DFT (r2SCAN) predicts that CaCdGe2N4 (I-4) has an electronic permittivity by r2SCAN of 5.78.

r2SCAN+rVV10 gives Ca3GeSe3S (R3m) a volume of 24.2 Å³ per atom.

r2SCAN, against HSE06's band edges predicts that the point defect N_O in beta-hafnium molybdate (C2/c) has a defect's classical barrier to capture of 0.62 eV and a peak energy of the acceptor's emission of 1.49 eV.

DFT (r2SCAN) gives TaPd3 (P63/mmc) a magnetic moment of 0.00 μB per atom.

r2SCAN+rVV10 gives InGeAsO6 (P42nm) a density of 6.46 g/cm³, an energy above competing phases of 137 meV/atom and a cohesive energy of 4.61 eV/atom.

hybrid DFT (HSE06) predicts that Ca4Ta2O9 (P21/c) has a calculated band gap of 5.61 eV.

r2SCAN+rVV10 predicts that Sr3Au2 (R-3) has a density of 6.70 g/cm³, an energy above competing phases of -10 meV/atom, a cohesive energy of 3.35 eV/atom and a states at Fermi level of 0.54 per eV per atom.

DFT (r2SCAN) gives NaNpO4 (C2/m) a magnetic moment of 0.00 μB per atom.

the study of adsorption in HSE06 (starting from r2SCAN's structures) gives the (102) surface of Zr2GeSi3 (Amm2) an adsorption energy of H by HSE06 of -0.61 eV.

r2SCAN+rVV10 predicts that GaCr8Te16 (P3m1) has a formation energy of -0.36 eV per atom.

DFT (r2SCAN) gives Mg2SeS (P-4m2) a magnetic moment of 0.00 μB per atom.

DFT (r2SCAN) gives the (21-1) surface of Sn5O6 (P21/c) a surface energy of 0.60 J/m².

DFT (r2SCAN) predicts that V2MnCo2Si (I41/amd) (remark: the magnetic order is undecided) has a largest atomic moment of 3.51 μB, a magnetisation of 0.00 T, a size of the spin polarisation at Fermi level of 0.00 % and a lead of parallel spins over the best other order of -3 meV per magnetic atom.

an optimally tuned hybrid with spin-orbit coupling predicts that Rb2K2OCl2 (I4/mmm) has a calculated band gap of 3.62 eV.

DFT (r2SCAN) gives Ce3Sc4N8 (R-3m) a density of 5.63 g/cm³, an energy above competing phases of 276 meV/atom and a cohesive energy of 6.05 eV/atom.

r2SCAN+U, with Gd³⁺ and U = 5 eV predicts that CsGdZnSe3 (Cmcm) (U: 5, valence: 3) has a position of the highest filled 4f level by r2SCAN+U of -7.3 eV and a position of the lowest empty 4f level by r2SCAN+U of 4.6 eV.

hybrid DFT (HSE06) predicts that LaSiCN (Cmce) has a formation energy of -0.75 eV per atom.

DFT (r2SCAN) gives the (221) surface of L12 Pt3In (Pm-3m) a surface energy of 1.58 J/m².

r2SCAN+rVV10 gives ScVO4 (C2/m) a volume of 12.5 Å³ per atom. When ScVO4 (I41/amd) is measured, the volume is 11.79 Å³/atom (296 K, diffraction).

G0W0@r2SCAN (with r2SCAN's spin-orbit coupling added) gives ScInSe2 (R-3m) a calculated least direct gap by G0W0 with spin-orbit coupling of 1.78 eV and a calculated excess of the least direct gap over the band gap by G0W0 with spin-orbit coupling of 0.88 eV.

hybrid DFT (HSE06) gives Sr3AlO4F (Pnma) a calculated band gap of 5.97 eV.

hybrid DFT (HSE06) gives La2CdO2Se2 (P42/nmc) a calculated least direct gap of 3.03 eV. In experiments on La2CdO2Se2 (P42/nmc), the band gap is 3.3 eV (tetragonal, approximate).

DFT (r2SCAN) gives CoNbO4 (P2/c) a bulk modulus of 226 GPa.

r2SCAN+rVV10 predicts that EuHg6P16Se (P1) has a volume of 21.8 Å³ per atom.

r2SCAN+D4 gives Ta2Sb3S4 (P-3m1) a magnetic moment of 0.00 μB per atom.

r2SCAN+rVV10 gives the (010) surface of Na7Mg8CdOF23 (Pm) (another cut) a surface energy of 0.77 J/m².

r2SCAN+rVV10 predicts that LiGaSe2 (I-42d) has a density of 4.24 g/cm³, an energy above competing phases of -75 meV/atom and a cohesive energy of 3.56 eV/atom. Measurements on LiGaSe2 (Pna21) find a density of 4.24 g/cm³ (single crystal, calculated from X-ray cell).

DFT (r2SCAN) predicts that Sc4HfN5 (I4/mmm) has a shear modulus of 178 GPa and a Young's modulus of 423 GPa.

hybrid DFT (HSE06) gives LiGaSi2O6 clinopyroxene (C2/c) a volume of 10.2 Å³ per atom. When it is measured, the volume is 10.12 Å³/atom (303 K, diffraction).

r2SCAN+rVV10 predicts that ordered Ga0.25Al0.75GeAsO6 (Pmm2) has a density of 5.72 g/cm³, an energy above competing phases of 3 meV/atom and a cohesive energy of 5.13 eV/atom.

DFT (r2SCAN) gives the Ba3ZnO4 (010) surface (Cmm2) a surface energy of 0.48 J/m².

DFT (r2SCAN) gives the (210) surface of B2 PdBe (Pm-3m) a work function of 4.58 eV.